DFT results

When Heusler MnRh₂Sn is calculated with PET-OMat-S (machine-learned potential), the incompressibility is 167 GPa. When lutetium tantalate (LuTaO₄) (space group #30) (cell parameters taken from ScTaO₄) is calculated with GGA-PBEsol (remark: doubtful), the mean distance between the lutetium site and the 6 closest atoms is 2.162 Å. We ran PET-OMAD-S (machine-learned potential) on Al₂LaO₆Y (space group #121) ((100)-plane biaxial strain: +2%) and found that its energy relative to the unstrained structure is 9.967 meV atom⁻¹ and its mean biaxial stress (tension positive) is 7.404 GPa. We ran PBE+D3(BJ) on Mo₃S₈Sn (space group #44) ((010)-plane biaxial strain: +0.75%) and found that its d_max from S to its first coordination shell is 2.586 Å and its out-of-plane strain ε_⊥ for the (010) orientation is -0.368 %. We ran rVV10 on Mo₂S₁₀Sn₂Ti (space group #164) and found that its mean atomic volume is 20.7 Å³ per atom. When GeMnNi₂ (space group #225) (cell parameters taken from Ni₂MnSn) is calculated with GGA-PBE, the net magnetic moment μ is 1.06 μB/atom. When Ca₂O₆RuZr (space group #225) is calculated with GGA-PBEsol, the net magnetic moment μ is 0.20 μB/atom. We ran GGA-PBE on NbW (space group #221) and found that its electronic DOS in a window of about ±0.2 eV centered on the Fermi energy is 0.627 states/eV per atom and its mean carrier speed at the Fermi energy is 7.736 10⁵ m/s. When ScInAl2As4 (space group P3m1) (+1.5% biaxial strain in the (0001) plane) is calculated with DFT-LDA, the mean atomic volume is 25.3 Å³ per atom. We ran GGA-PBEsol on Ge₄HfO₁₆Si₂Sn (space group #12) (+3% shear deformation between [001] and [010]) and found that its directional harmonic mean hole mass ⟨1/m_h*⟩⁻¹ is 1.495 m_e, its energy relative to the unstrained structure is 3.441 meV atom⁻¹ and its shear stress is 3.769 GPa. When ordered ScIn₀.₅Al₀.₅O₃ (space group #146) (23% unlike-species pairs, R3 ordering) is calculated with SevenNet-l3i5 (machine-learned potential), the mean atomic volume is 11.5 Å³ per atom. When SnGe (space group P63mc) is calculated with AM05, the ΔE (vs. P2 phase) is -63.92 meV atom⁻¹. We ran PET-MAD-S 1.6+D3(BJ) (machine-learned potential) on ordered In₀.₇₅Ga₀.₂₅Se₀.₅S₀.₅ (space group #156) and found that its G_VRH is 17.46 GPa, its VRH Young's modulus is 44.31 GPa, its c11 is 80.75 GPa, its c12 is 28.05 GPa, its c13 is 12.60 GPa and its c33 is 41.10 GPa. When BiCl₁₂Cs₄Nb (space group #166) is calculated with GGA-PBEsol (remark: doubtful), the electron effective mass is 4.91 m_e. We ran MACE-MPA-0 (machine-learned potential) on Ag₆Al₅GaO₁₂ (space group #162) and found that its incompressibility is 155 GPa. We ran GGA-PBEsol on cubic perovskite silver niobium oxide and found that its mean atomic volume is 12.3 Å³ per atom. In experiments on AgNbO3 (Pbcm), the volume is 12.15 Å³/atom (292 K, diffraction). When ordered AlAs₀.₇₅Sb₀.₂₅ (space group #160) (at a pressure of 2 GPa) is calculated with SevenNet-0 (machine-learned potential), the lowest optical phonon frequency at Γ (imaginary shown as negative) is 44.72 cm⁻¹. We ran r2SCAN+rVV10 on CuNi₂Sn (space group #25) (remark: doubtful: it includes the strain energy of another functional's geometry) and found that its heat of formation is -0.10 eV per atom. When Si₄TaTi (space group #12) is calculated with GGA-PBEsol, the shortest Ti–X distance (X in the first shell) is 2.569 Å and the d_max from Ti to its first coordination shell is 2.830 Å. We ran GGA-PBE on manganese(II) selenide (MnSe) (space group #166) ((0001)-plane biaxial strain: -2%) and found that its max. atomic spin moment m_s is 4.027 μB, its energy relative to the unstrained structure is 6.356 meV atom⁻¹ and its mean biaxial stress (tension positive) is -2.352 GPa. We ran rVV10 on CrNbS4 (space group P-6m2) (at 4 GPa) (remark: doubtful) and found that its mean atomic volume is 17.2 Å³ per atom. We ran GGA-PBEsol on BaCuF₄ (space group #36) (-1% [100] uniaxial strain) and found that its a-axis lattice constant is 4.303 Å, its lattice constant b is 13.99 Å, its c-axis length is 5.604 Å, its calculated density is 5.450 g/cm³, its mean nearest-neighbor separation is 2.086 Å and its shortest Cu–X distance (X in the first shell) is 1.927 Å. In experiments on BaCuF4 (Cmc21), a = 4.476, b = 13.972, c = 5.551 Å (diffraction, on the paper's own axes). When Ni₄PtTi₅ (space group #123) (cell parameters taken from PtNi₄Al₅) is calculated with GGA-PBEsol, the mean nearest-neighbor separation is 2.498 Å and the average Ti-site bond length (first coordination sphere) is 2.592 Å. We ran DFT-LDA on TiNbO4 (space group I-4m2) (+1.6% uniaxial strain along [110]) (remark: doubtful) and found that its energy relative to the unstrained structure is 1.296 meV atom⁻¹ and its tension-positive uniaxial stress is 2.395 GPa.